Simulation summary

Compound & Space group & System & Theory & Remark & Result & lab value \\
\hline
NbTi$_2$Ni$_2$Si$_3$ & Pm & - & DFT-LDA & doubtful: it includes the strain energy of another functional's geometry & formation energy per atom -0.47 eV atom⁻¹ & - \\
YbGeP$_2$ & P3m1 & - & PET-OMat-S (machine-learned potential) & doubtful: the cells may differ in a second way, such as a distortion that only some of them made, so their differences needn't come from the stated change & frequency of the lowest Γ-point optical mode (negative values denote imaginary frequencies) 75.85 cm^-1 & - \\
alpha-alane (AlH$_3$) & - & -2.25% equibiaxial strain in (10-10), other strain components zero & GW (G0W0@PBE) & - & calculated lowest direct band-gap energy E$_{dir}$ 5.096 eV & unstrained AlH3 (R-3c): optical gap = 3.72 eV (powder, UV-vis diffuse reflectance absorption edge) \\
HfSn$_3$S$_8$ & I-42m & - & HSE06 hybrid DFT & - & calculated lowest direct band-gap energy E$_{dir}$ 0.401 eV & - \\
Bi$_2$SeTe$_2$ & R3m & - & r2SCAN+D3(BJ) & - & calculated lowest direct band-gap energy E$_{dir}$ 0.822 eV & Bi2SeTe2 (kawazulite, rhombohedral tetradymite-type, R-3m): band gap = 0.3 eV (single crystal, 295 K, infrared reflectance with Kramers-Kronig analysis) \\
CrSe$_2$ & P-3m1 & under uniaxial strain of +3% in the [11-20] direction & DFT-LDA & - & total magnetic moment per atom 0.75 Bohr magnetons per atom & - \\
BaYV$_2$O$_6$ & P-1 & - & r2SCAN meta-GGA & - & highest spin moment of any atom 1.700 Bohr magnetons & - \\
SrSbSe2Cl & - & sheet & DFT (PBEsol) & - & electron affinity χ 5.10 eV & - \\